1. high cristobalite (SiO2), +1.2% uniaxial strain along [111]: non-SCC DFTB (tight binding) volume 16.3 Å3/atom; vs experiment: unstrained SiO2 (Fd-3m): volume 15.04 Å³/atom (diffraction)
2. IrAl2 (space group P4/mmm, No. 123): MACE-MPA-0 (machine-learned potential) volume 17.0 Å3/atom
3. Ba2TiPbO6 (space group P4/mmm): SevenNet-0 (machine-learned potential) volume 14.8 Å3/atom
4. NbMo7 (space group Im-3m): MACE-MPA-0 (machine-learned potential) volume 16.0 Å3/atom
5. BiSbSe2Te, two-dimensional crystal: rSCAN E_vac − E_VBM 5.82 eV
6. AgAlTe2 (space group R3m): rev-vdW-DF2 crystal density 6.422 g/cm^3, mean nearest-neighbour (NN) spacing 2.788 Å, a-axis lattice constant 4.243 Å, c 19.41 Å, average of the 6 shortest interatomic distances from the Al site 2.806 Å
7. GeZnO2 (space group Pmma, No. 51): DFT-HSE06 calculated minimum vertical band gap 0.981 eV
8. GeMn3CoO7 (space group P6_3, No. 173): PBE+U total magnetic moment per atom 1.17 Bohr magnetons per atom
9. full-Heusler MnNi2Sn: DFT-PBE average DOS within approximately ±0.2 eV of the Fermi level 0.619 states/eV per atom, mean Fermi velocity ⟨v_F⟩ 4.619 10⁵ m/s, spin polarization ratio near the Fermi energy -26.03 %, largest on-site spin moment 3.658 μ_B
10. W6PtAl (space group P-4m2, No. 115): PET-OMat-S (machine-learned potential) lowest optical phonon frequency at Γ (imaginary shown as negative) 58.46 cm^-1
11. ScInN2 (space group P4/mmm, No. 123): r2SCAN+rVV10 formation energy per atom -1.11 eV atom⁻¹
12. PbSe (space group Cmcm, No. 63), on the lattice of PbS: HSE06@PBE (remark: doubtful) calculated minimum vertical band gap 1.245 eV; vs experiment: unstrained PbSe (rocksalt, Fm-3m): smallest direct gap 0.29 eV (300 K)
13. Cu5ClBr4 (space group I4/mmm, No. 139): DFT-r2SCAN electron band mass 0.22 mₑ
14. orthorhombic perovskite BaTiO3, -1.2% biaxial strain in the (001) plane: DFT-PBEsol (remark: doubtful) m_h* (harmonic average over directions) 1.141 mₑ
15. PbHgS2 (space group P3m1, No. 156): r2SCAN+rVV10 electron band mass 0.21 mₑ
16. Sn2GeSi3N8 (space group Pm, No. 6), -3.6% uniaxial strain along [001], other dimensions held: PBE+D3 calculated minimum vertical band gap 2.226 eV
17. monoclinic ZrO2 (space group P21/c): PBE0@PBE calculated minimum vertical band gap 6.368 eV; vs experiment: smallest direct gap 5.3 eV (monoclinic, electron energy loss spectroscopy)
18. SrSn3 (space group Pm-3m, No. 221): PBE+D3(BJ) (remark: doubtful) average DOS within approximately ±0.2 eV of the Fermi level 0.342 states/eV per atom, mean Fermi velocity ⟨v_F⟩ 5.173 10⁵ m/s
19. Ti5Al2C3 MAX phase: PET-OMat-S (machine-learned potential) volume 13.3 Å3/atom
20. GeSb2S4, sheet: MS2 (remark: doubtful) E_vac − E_VBM 6.06 eV
21. InGa5Al2N8 (space group Cm): DFT-PBE m_h* (harmonic average over directions) 0.587 mₑ
22. β′-ZnAg: WC average DOS within approximately ±0.2 eV of the Fermi level 0.241 states/eV per atom, mean Fermi velocity ⟨v_F⟩ 14.14 10⁵ m/s
23. GeSn2S3Se3 (space group Cm, No. 8): rev-vdW-DF2 formation energy per atom -0.33 eV atom⁻¹
24. TiSi (space group Cmmm, No. 65), +3% biaxial strain in the (100) plane: DFT-PBE (remark: doubtful) elastic strain energy 13.59 meV atom⁻¹